TiNbAlC [P-6m2] (P-6m2 order with 0% unlike pairs) was studied in SCAN, where its density of states within about 0.4 eV of the Fermi energy equals 0.340 states/eV per atom. hcp Ir [P63/mmc] (-2% biaxial strain in the (0001) plane) was studied in GFN1-xTB (tight binding), where its lowest Γ-point phonon frequency excluding acoustic modes (imaginary reported as negative) equals 64.54 cm^-1. Within revPBE, a sheet of TiSnS4 (remark: doubtful: the gap is so narrow that the bands may be crossed or inverted) is found to have a calculated minimum vertical band gap of 0.751 eV. Within DFT-r2SCAN, GaIn$_{4}$N$_{6}$Sc [Cm, No. 8] is found to have a m$_{e}$* of 0.17 mₑ. CdO$_{3}$Sn [Pnma, No. 62] was studied in PBE+D3, where its direction-averaged hole mass m$_{h}$ (harmonic mean) equals 2.057 mₑ. In experiments on unstrained NaFeO2 (R-3m), the saturation moment per atom is 1.25 μB (in a saturating field, pulsed-field magnetization to 25 T). Within DFT-PBE, NaFeO2 [C2/m] (+0.5% biaxial strain in the (100) plane) is found to have a total magnetic moment per atom of 0.00 Bohr magnetons per atom. ReSSe [P6$_{3}$mc, No. 186] (under 1 GPa) was studied in rev-vdW-DF2, where its a-axis length equals 3.144 Å, its c-axis lattice parameter equals 12.72 Å, its density ρ equals 9.063 g/cc, its mean distance to the closest neighbouring atom equals 2.441 Å, its smallest first-neighbour distance of sulfur equals 2.370 Å and its d$_{max}$ from S to its first coordination shell equals 2.370 Å. Within DFT-HSE06, Rb2Te [P63/mmc] (at 4.5 GPa) is found to have a calculated minimum vertical band gap of 3.036 eV. ordered Cd$_{0.25}$Zn$_{0.75}$O [Amm2, No. 38] was studied in DFT-PBEsol, where its lowest Γ-point phonon frequency excluding acoustic modes (imaginary reported as negative) equals 33.48 cm^-1. Within GFN1-xTB (tight binding), Mo4S7Se [P3m1] (-1% biaxial strain in the (0001) plane) (remark: doubtful: it relaxed to a cell whose proportions differ from the given one's by over 8%) is found to have a direction-averaged hole mass m$_{h}$ (harmonic mean) of 1.103 mₑ, a strain energy E$_{s}$ of 2.062 meV per atom and a mean in-plane stress σ$_{∥}$ (positive = tensile) of -1.873 GPa. ordered Hf$_{0.5}$Ti$_{0.5}$O$_{2}$ [Pc, No. 7] (-2.4% equibiaxial strain in (001)) was studied in DFT-PBEsol, where its strain energy E$_{s}$ equals 13.81 meV per atom and its mean in-plane stress σ$_{∥}$ (positive = tensile) equals -8.850 GPa. AgCrF$_{6}$K$_{2}$ [Fm$\bar{3}$m, No. 225] was studied in DFT-r2SCAN, where its maximum atom-resolved spin moment equals 2.880 μ_B.